First-principles data

crystal	space group	theory	formation energy [eV per atom]	observed
hafnium titanate (HfTiO4)	P2/c, no. 13	r²SCAN	-3.54	HfTiO4 (orthorhombic alpha-PbO2 type, disordered, Pbcn): formation enthalpy = -2034 kJ/mol (powder, 298 K, oxide-melt solution calorimetry with tabulated oxide enthalpies)
HfTiNb4O8N4	C2/m, no. 12	HSE	-2.29	-
BeSiS3	I-42d, no. 122	r2SCAN+rVV10	-0.91	-
Pr2Pt2O7	Fd-3m	r2SCAN+rVV10	-2.13	-
vacancy-ordered double perovskite rubidium hexachlorotitanate(IV)	-	r2SCAN+rVV10	-2.19	formation enthalpy = -1767 kJ/mol
ZrNbReSiO10	P4_2, no. 77	r²SCAN	-2.52	-
BS	P63/mmc	HSE06+D3	-0.50	-
RbSb3Se5	P21/c	r2SCAN+rVV10	-0.53	-
Rb4Zn6Ga4SnSb12	I-43m, no. 217	r²SCAN	-0.33	-
Sc4GeS3	R-3m, no. 166	r²SCAN	-1.82	-
TiTaB2	Pmc21	r²SCAN	-0.92	-
Sr6PbFe4O10Cl6	P-4m2, no. 115	r2SCAN+U	-2.40	-
orthorhombic Bi2MoO6	-	r²SCAN	-1.75	-
Re2OsC	P-6m2, no. 187	r²SCAN	-0.05	-
CuBe	R-3m	GGA-PBEsol	-0.08	-
Tl2GaTi(AsO4)3	P2_13, no. 198	r²SCAN	-1.71	-
Ta9RhSb2	P-3c1, no. 165	r2SCAN+rVV10	-0.19	-
TeO2	Fdd2	HSE	-0.94	TeO2 (P41212): formation enthalpy = -1.115 eV/atom (298 K)
Lu3C2	P-3m1, no. 164	r2SCAN+D4	-0.52	-
MgIrH2	P4/mmm, no. 123	GGA-PBEsol	-0.28	-
ScHfTi	P-6m2, no. 187	r²SCAN	0.10	-
BaPdF4	P4/mbm, no. 127	r2SCAN+rVV10	-2.83	-
Sr2HgS3	I4/mmm	r2SCAN+rVV10	-1.63	-
Rb3ReO5	P2/c	r2SCAN0	-1.85	-
Be2CoTe3	Imm2	r2SCAN+rVV10	-0.28	-
Sr3Cr2Si3O12	Ia-3d, no. 230	r2SCAN+U	-3.07	-
TbBiV2W2O12	Pc	r2SCAN+U	-2.50	-
Nd7Mn9O28	Pm	r2SCAN+U	-2.66	-
VB2AsO8	P-4	r²SCAN	-2.14	-
AlBP2	I-42d, no. 122	r2SCAN+rVV10	-0.44	-
ZnGa2SnN4	I-4, no. 82	r²SCAN	-0.36	-
ZnSnN2	Pmc21	HSE	0.02	-